Computed values

ZrNbSn₂Se₈ [Pm] / HSE06+D3(BJ) / density of states within about 0.4 eV of the Fermi energy 0.165 states/eV per atom
Cd₅SeTe₄ [I-4] / MACE-MPA-0 (machine-learned potential) / ΔH_f -0.5 eV/atom
GaAl₅P₅As [P3m1] / GFN1-xTB (tight binding) / bulk modulus 67 GPa
HfTi2Cr2N5 [R3m] / SevenNet-l3i5 (machine-learned potential) / cell volume per atom 10 A^3/atom
BaCu₂TiS₄ [I222], at 1.5 GPa / LDA / m_h* (harmonic average over directions) 0.432 m_e
AlLu₂TaO₇ [Cmcm] / PBEsol / m_h* (harmonic average over directions) 1.671 m_e
CaInSbSe [R3m] / HSE06 / calculated electronic band gap 1.2 eV
SiC [P3m1], +1% uniaxial strain along [1-100] / Vashishta (force field) / cell volume per atom 10 A^3/atom [measured: unstrained SiC (R3m): volume 10.35 Å³/atom (diffraction)]